Calculated properties

double perovskite Ba2ScNbO6 in Fm-3m, at 4 GPa by PET-OMat-S (machine-learned potential) => V/N 14.1 Å3/atom
HgCd3S4 in R3m by PBEsol => V/N 24.9 Å3/atom
TiMoSi4C6 in Pmm2 by PBEsol => V/N 11.1 Å3/atom
Y2Ir2Cu in Immm, -1.5% uniaxial strain along [010] by HSE06 => V/N 19.5 Å3/atom
Cs2Ga2As2O in C2/m by HSE06 => V/N 27.0 Å3/atom
NiAl4Si in P4/mmm by r²SCAN => V/N 16.2 Å3/atom
W2Ru3Ir3 in P-6m2 by SOGGA => V/N 14.0 Å3/atom
SbBP2 in P3m1 by SCAN => V/N 18.6 Å3/atom
ZrIrZnIn in F-43m, +2% uniaxial strain along [110] by r²SCAN => V/N 17.4 Å3/atom
Pb4CdSTe4 in R-3m, biaxial ε_∥ = -1.6%, (0001) plane by PET-OMAD-S (machine-learned potential) => V/N 30.0 Å3/atom
In2Al3As2Sb3 in R3m, -4.5% biaxial strain in the (0001) plane by SevenNet-0 (machine-learned potential) => V/N 28.5 Å3/atom
CeScSi in I4/mmm, -2% biaxial strain in the (001) plane by PBEsol => V/N 22.0 Å3/atom [experiment: unstrained CeScSi (I4/mmm): volume 24.26 Å³/atom (diffraction)]